Computed values

Ga3Al2N5 [Cm, No. 8], neutral Al on the Ga site (Al_Ga) (site 3 of 3), periodic cell with 30 atoms / PBEsol / avg. 1NN radial relaxation around the defect (+ outward, − inward): -0.049 Å / largest displacement of a host atom: 0.051 Å
GeSb2Te4 [R3m, No. 160], atomically thin sheet, 2L / r2SCAN+rVV10 (remark: doubtful) / ionization energy: 4.22 eV
MgCd4S4Te [I-4m2, No. 119] / PET-OMat-S+D3(BJ) (machine-learned potential) / formation energy per atom: -0.76 eV/atom
TaNb2AsP2 [Cm, No. 8], P-site S (S_P) (site 3 of 4), sublattice concentration 1/12 / PBEsol (remark: doubtful: it includes the strain energy of another functional's geometry) / substitutional energy: -0.18 eV
(10-10)-oriented Al5GaN6 surface [P31m, No. 157], 14.1 Å thick / SevenNet-l3i5 (machine-learned potential) / γ_surf: 2.22 J/m^2
Bi2Br5Cl, atomically thin sheet / HSE06@PBE (remark: doubtful) / ionization energy: 7.88 eV
ZrNiSi2 [Pmn2_1, No. 31] / LDA / DOS near E_F (about ±0.2 eV): 0.305 states/eV per atom
Zn4S3Se [Cm], (010) surface, 9.8 Å film / Stillinger-Weber (force field) / γ_surf: 1.10 J/m^2
ReSTe [I-4m2], neutral antisite Re on the S sublattice, simulation box of 24 atoms / r2SCAN / computed energy gap between occupied and unoccupied states: 0.000 eV
(001)-oriented TiO2 surface [Pnma, No. 62], 13.5 Å thick / PBEsol / computed smallest valence-to-conduction band gap at the same k-point: 2.755 eV [measured: bulk TiO2 (anatase, I41/amd): smallest direct gap 3.5 eV]
CuNi3 [Pm-3m] / MEAM (force field) / mixing enthalpy (reference states: Ni and Cu, both in space group Fm-3m): 30.00 meV per atom
(11-20)-oriented 2H-AlP surface, 9.7 Å thick / r2SCAN+D3(BJ) (remark: doubtful: it includes the strain energy of another functional's geometry) / γ_surf: 1.09 J/m^2
SnGeSi2O8 [Cmmm, No. 65] / HSE06 / computed largest gap near E_F: 4.082 eV / computed energy gap between occupied and unoccupied states: 4.082 eV
rhombohedral LiNbO3 [R3c, No. 161] / PBEsol / volume: 10.5 Å^3/atom [measured: volume 10.62 Å³/atom (300 K, diffraction)]
(100)-oriented Li2CaSiO4 surface [I-42m, No. 121], 10.0 Å thick / BLYP+D3(BJ) / computed smallest valence-to-conduction band gap at the same k-point: 3.993 eV
Al2Se3 [Cc, No. 9], neutral Se vacancy (V_Se) (site 2 of 3), 30-atom host supercell, Al-rich regime / rSCAN (remark: doubtful: it includes the strain energy of another functional's geometry) / E_f: 2.04 eV
(100)-oriented C38-type MnAlGe surface, 5.8 Å thick / r2SCAN (remark: doubtful) / work function Φ: 4.65 eV
HfWC [P3m1, No. 156] / SevenNet-l3i5 (machine-learned potential) / elastic stiffness coefficient c44: 88.87 GPa / ν (Hill average): 0.346 / polycrystalline P-wave velocity: 4.944 km/s / polycrystalline shear wave velocity: 2.397 km/s / elastic Debye temperature θ_D: 331.4 K
Ni3PtPd2Au2 [Fmm2] / PBE / maximum local spin moment: 0.723 Bohr magnetons
CuAu-I GaAlAs2 / PBE / a: 4.071 Å / unit-cell parameter c: 5.742 Å
cubic AlN [F-43m, No. 216] / GW (G0W0 from PBE) / computed energy band gap: 4.75 eV [measured: band gap 5.34 eV (zincblende)]
K2TaNbO6 [P4/mmm] / MACE-MPA-0 (machine-learned potential) / isotropic shear modulus μ (Hill approximation): 107.2 GPa / VRH Young's modulus: 265.0 GPa / elastic stiffness coefficient c11: 303.3 GPa / elastic stiffness coefficient c12: 125.7 GPa / elastic stiffness coefficient c13: 72.22 GPa / elastic stiffness coefficient c33: 356.3 GPa
(110)-oriented MnFe surface [Pm-3m, No. 221], 5.9 Å thick / r2SCAN (remark: doubtful) / work function Φ: 4.66 eV
CSi2 [Imm2], (100) surface, 9.7 Å film / r2SCAN (remark: doubtful: it includes the strain energy of another functional's geometry) / γ_surf: 1.63 J/m^2
Hf2SnGeO8 [Pm, No. 6] / MACE-MPA-0+D3(BJ) (machine-learned potential) / formation energy per atom: -2.71 eV/atom
(010)-oriented In2Ga3As5 surface [Cm, No. 8], 4.1 Å thick / HSE06 / ionization energy: 5.59 eV
chalcopyrite CdSiAs2 [I-42d], (110) surface, 6.3 Å film / HSE06@PBE / electron affinity: 4.47 eV [measured: CdSiAs2 (chalcopyrite, I-42d): electron affinity 3.85 eV]
Sr2VReO6 [Fm-3m, No. 225], O-site N (N_O), dopant: N, 16.7% / PBEsol / DOS near E_F (about ±0.4 eV): 0.344 states/eV per atom
(001)-oriented WGe2 surface [I4/mmm, No. 139], 4.1 Å thick / PBEsol / work function Φ: 4.56 eV
Cu2ClBr [Pmc21], (010) surface, 19.8 Å film / LDA (remark: doubtful: it includes the strain energy of another functional's geometry) / γ_surf: 0.03 J/m^2
Hf6FeSb2 [P-62m, No. 189] / SCAN / formation energy per atom: -0.46 eV/atom
(11-20)-oriented GaAlSb2 surface [R3m, No. 160], 6.6 Å thick / r2SCAN / computed smallest valence-to-conduction band gap at the same k-point: 0.516 eV